According to MACE-MPA-0 (machine-learned potential), cubic gold dioxide (AuO2) (Fm-3m) has a bulk modulus of 214 GPa.
According to PBEsol, rhombohedral Cd1 Pb1 Se2 (R-3m) has a bulk modulus of 63 GPa.
When HgS (phase not stated) is measured, the bulk modulus is 68.6 GPa. At the PET-MAD-S 1.6 (machine-learned potential) level, wurtzite mercury sulfide shows a bulk modulus of 54 GPa.
At the GFN1-xTB (tight binding) level, Ag3AuCl4 (P-43m) shows a bulk modulus of 43 GPa.
At the PET-MAD-S 1.6 (machine-learned potential) level, trigonal Al3 Ga2 In1 Sb6 (P31m) shows a bulk modulus of 49 GPa.
In experiments on Fe3 Mn2 (alloy, Fm-3m), the bulk modulus is 123 GPa (293 K, ultrasonic pulse-echo overlap). At the MEAM (force field) level, orthorhombic Fe3 Mn2 (Fmmm) shows a bulk modulus of 158 GPa.
At the GFN1-xTB (tight binding) level, cubic ordered Si0.5Sn0.5 (Pm-3m) shows a bulk modulus of 159 GPa.
According to SevenNet-l3i5 (machine-learned potential), Ga3As2Sb (P3m1) has a bulk modulus of 52 GPa.
At the PET-OMAD-S (machine-learned potential) level, tetragonal Cl1 Hf2 P1 Si2 (P4mm) shows a bulk modulus of 126 GPa.
At the r2SCAN level, trigonal lanthanum yttrium oxide (LaYO3) (P3m1) shows a bulk modulus of 133 GPa.
According to SevenNet-l3i5 (machine-learned potential), trigonal As1 In3 P2 (P3m1) has a bulk modulus of 55 GPa.
At the PET-MAD-S 1.6 (machine-learned potential) level, tetragonal C5 Ta3 Zr2 (I4/mmm) shows a bulk modulus of 236 GPa.
In experiments on GaAs (zincblende, F-43m), the bulk modulus is 77 GPa. At the PBE level, rock-salt GaAs (Fm-3m) shows a bulk modulus of 67 GPa.
According to LDA, trigonal As1 Cl1 Cu1 P1 (P3m1) has a bulk modulus of 52 GPa.
According to PBEsol, tetragonal niobium diphosphide (NbP2) (I4/mmm) (keeping the NbAs2 lattice) has a bulk modulus of 65 GPa.
According to PET-OMat-S (machine-learned potential), cubic palladium monosilicide (PdSi) (Pm-3m) has a bulk modulus of 166 GPa.
At the PET-MAD-S 1.6 (machine-learned potential) level, monoclinic Ge3 N8 Si2 Ti1 (Pm) shows a bulk modulus of 193 GPa.
At the EAM (force field) level, rhombohedral Ag1 Al2 Cu1 (R3m) (remark: doubtful: it relaxed to a cell whose proportions differ from the given one's by over 8%) shows a bulk modulus of 110 GPa.
At the SevenNet-0 (machine-learned potential) level, LaYV2O6 (Pmn21) shows a bulk modulus of 154 GPa.
According to PET-OMAD-S+D3(BJ) (machine-learned potential), trigonal ordered In0.5Ga0.5S0.125Se0.875 (P3m1) has a bulk modulus of 37 GPa.
According to LDA, cubic ordered Nb0.5Ta0.5 (Pm-3m) has a bulk modulus of 206 GPa.
According to PET-OMat-S (machine-learned potential), Zn7Se2Te5 (R3m) has a bulk modulus of 45 GPa.
At the SevenNet-l3i5+D3(BJ) (machine-learned potential) level, trigonal S5 Se1 Sn3 (P3m1) shows a bulk modulus of 35 GPa.
At the LDA level, wurtzite SiGe (P63mc) shows a bulk modulus of 86 GPa.